DFT results

crystal & symmetry & case & measured & functional & computed E$_{g}$ [eV] \\
\hline
rock-salt GaTe & Fm-3m & +2.25% biaxial strain in the (001) plane, other dimensions held & unstrained GaTe (layered, C2/m): band gap 1.8 eV (0 K) & PBEsol+SOC & 0.00 \\
InGaN2 & I-42d & +1% biaxial strain in the (001) plane, other dimensions held & In0.5Ga0.5N (alloy, wurtzite, P63mc): band gap 1.75 eV (film, 295 K, optical absorption) & vdW-DF & 0.57 \\
tetragonal GeO$_{4}$V & I$\bar{4}$ & - & - & HISS & 4.03 \\
Nb4CN3 & Amm2 & - & - & HSE06 & 0.00 \\
rhombohedral Al$_{3}$Ta$_{2}$W & R$\bar{3}$m & in the unit cell of Hf$_{2}$WAl$_{3}$ & - & HSE06 & 0.00 \\
orthorhombic AuTa$_{2}$ & Fmmm & in the unit cell of Ta$_{2}$Pd & - & vdW-DF3-opt1 & 0.00 \\
cubic IrRh$_{6}$Sc & Fm$\bar{3}$m & - & - & r²SCAN+SOC & 0.00 \\
MgGeAs2 & I-42d & at 1.5 GPa & - & PBEsol & 0.81 \\
ZB gallium monoarsenide & - & - & band gap 1.42 eV (cubic, direct) & r²SCAN & 0.96 \\
trigonal CdMgSSe & P3m1 & +1% biaxial strain parallel to (0001) & - & GW (G0W0@r²SCAN) & 2.56 \\
rhombohedral LaLiO$_{6}$Sn$_{2}$ & R3 & - & - & HSE06 & 4.05 \\
trigonal AuCoCuSn & P3m1 & under 15 GPa pressure & - & HSE06 & 0.00 \\
monoclinic Co$_{4}$PdPt & P2/m & in the unit cell of MnCo$_{4}$Pd & - & HSEsol & 0.00 \\
rhombohedral Se$_{4}$Sn$_{7}$Te$_{3}$ & R3m & - & - & HISS & 0.00 \\
monoclinic calcium titanosilicate & C2/c & - & - & B3PW91 & 4.97 \\
KNa2As & Fm-3m & - & - & GW (G0W0@PBE) & 1.17 \\
tetragonal AgCuIn$_{2}$Te$_{4}$ & I$\bar{4}$ & - & - & OFR2 & 0.27 \\
alpha-gallium sesquioxide & - & -1.2% biaxial strain parallel to (10$\bar{1}$0) & unstrained Ga2O3 (α, corundum, R-3c): band gap 5.1 eV & LDA & 2.94 \\
tetragonal InRu$_{2}$Y$_{3}$ & P4/mmm & +2% biaxial strain parallel to (110), zero out-of-plane strain & - & PBEsol & 0.00 \\
rhombohedral Cd$_{4}$HgS$_{3}$Te$_{2}$ & R3m & - & - & optB86b-vdW & 0.00 \\
trigonal BaLa$_{2}$Se$_{3}$ & P$\bar{3}$m1 & +3.6% shear, axes [11$\bar{2}$0] and [0001] & - & LDA+SOC & 0.00 \\
tetragonal AuV$_{4}$ & I4/m & in the unit cell of Ta$_{4}$Au & - & HSE06 & 0.00 \\
rhombohedral Ga$_{2}$N$_{5}$Sc$_{3}$ & R3m & in the unit cell of Ga$_{2}$Al$_{3}$N$_{5}$ & - & HSE12+SOC & 4.52 \\
monoclinic CuO$_{3}$Ta & C2/m & - & CuO3Ta (R-3c): band gap 2.23 eV (powder, diffuse reflectance) & HSE06 & 2.98 \\
CaCrO4 & I41/amd & - & - & LDA & 2.27 \\
orthorhombic Ag$_{2}$In & Cmcm & +1.5% biaxial strain parallel to (001) & - & HSE06 & 0.00 \\
tetragonal As$_{4}$BeGe$_{2}$Zn & I$\bar{4}$ & - & - & PBEsol+D3(BJ) & 0.60 \\
tetragonal As$_{6}$GaIn$_{5}$ & P$\bar{4}$m2 & - & - & SCAN+rVV10 & 0.00 \\
cubic IrRuSc$_{2}$ & Fm$\bar{3}$m & - & - & HSE06 & 0.00 \\
KGaGeSe2S2 & C2 & - & - & HISS & 3.96 \\
fluorite-type strontium dibromide & - & - & - & SCAN0 & 6.33 \\
ScRhNiZn & F-43m & - & - & HSEsol & 0.00 \\